[LDA (VWN)] MnP-type tungsten phosphide (Pnma), +1% strain applied along the [100] axis: mean density of states in a window of roughly ±0.2 eV centred on E_F = 0.438 states/eV per atom
[DFT-r2SCAN] CrFeCoAg (F-43m): computed band-gap energy = 0.00 eV
[DFT-PBEsol] Co3Ir (P-6m2): atomic volume = 11.6 Å3/atom
[PBE+D3(BJ)] ordered In0.75Ga0.25Se (P3m1) (remark: without LO-TO splitting): maximum zone-center phonon frequency (no LO-TO splitting) = 257 cm^-1
[DFT-PBEsol] SnGeSi4 (P-1), -1% strain applied along the [010] axis: atomic volume = 22.4 Å3/atom
[DFT-PBEsol] ZrHfS2Se2, atomically thin sheet, strained -1% along both in-plane axes: computed band-gap energy = 0.38 eV
[DFT-PBE] Mn3NdLi2 (P6/mmm): formation energy per atom = 0.29 eV/atom
[DFT-r2SCAN] NiRuGe4 (R-3m), (10-10) in-plane biaxial strain of +2%, no out-of-plane cell relaxation: mean nearest-neighbour distance = 2.505 Å, smallest first-neighbour distance of nickel = 2.496 Å, largest Ni–ligand distance in the first coordination shell = 2.524 Å
[r2SCAN+rVV10] CoFe6Mn (P4/mmm), ordering with P4/mmm symmetry, 0% of pairs unlike: net magnetization = 2.56 μ_B/atom
[MS2] Zn3Cs2GeAs4 (C222): computed band-gap energy = 0.00 eV
[DFT-PBEsol] Nb3HfO8 (Pmmm): mean density of states in a window of roughly ±0.4 eV centred on E_F = 0.450 states/eV per atom
[PW91] C40 tantalum disilicide: mean density of states in a window of roughly ±0.2 eV centred on E_F = 0.365 states/eV per atom
[r2SCAN+rVV10] AuO2 (Fmmm): atomic volume = 15.6 Å3/atom
[HSE06@PBE] cesium hexabromoselenate (Fm-3m), (001) in-plane biaxial strain of +1%, no out-of-plane cell relaxation: computed minimum direct energy gap = 2.896 eV
[PBE0@PBE] Li4TeO5 (P-1), ε_biax = -1.5% in the (010) plane: computed minimum direct energy gap = 5.662 eV
[rVV10] Al2B2N3As (P-6m2): formation energy per atom = 1.25 eV/atom
[SevenNet-0 (machine-learned potential)] Ni3PtCo2Fe2 (Pmm2), -2.4% strain applied along the [100] axis: strain energy per atom = 1.244 meV per atom, uniaxial tensile stress (negative in compression) = -1.369 GPa
[DFT-PBEsol] SnSi2Ge3 (I-4m2), +1.5% biaxial strain in the (001) plane, other dimensions held: mean nearest-neighbour distance = 2.476 Å, smallest first-neighbour distance of silicon = 2.447 Å, largest Si–ligand distance in the first coordination shell = 2.456 Å
[r2SCAN+rVV10] SbGa4AlN6 (P3m1) (remark: doubtful): mean density of states in a window of roughly ±0.4 eV centred on E_F = 0.206 states/eV per atom
[PBEsol+D3(BJ)] gallium antimonide-I: atomic volume = 28.2 Å3/atom
[CHGNet 0.3.0 (machine-learned potential)] tetragonal BaC2 (I4/mmm): softest optical mode frequency at q = 0 (negative if unstable) = 123.6 cm^-1
[PBE+D3] Ga3P2Sb (I-4m2): computed minimum direct energy gap = 0.464 eV [experiment: Ga3P2Sb (alloy, F-43m): band gap 1.65 eV (film)]
[PET-OMat-S (machine-learned potential)] In4P2AsSb (Cm): formation energy per atom = -0.18 eV/atom
[DFT-HSE06] Rb2S3 (Cmc21): computed band-gap energy = 2.36 eV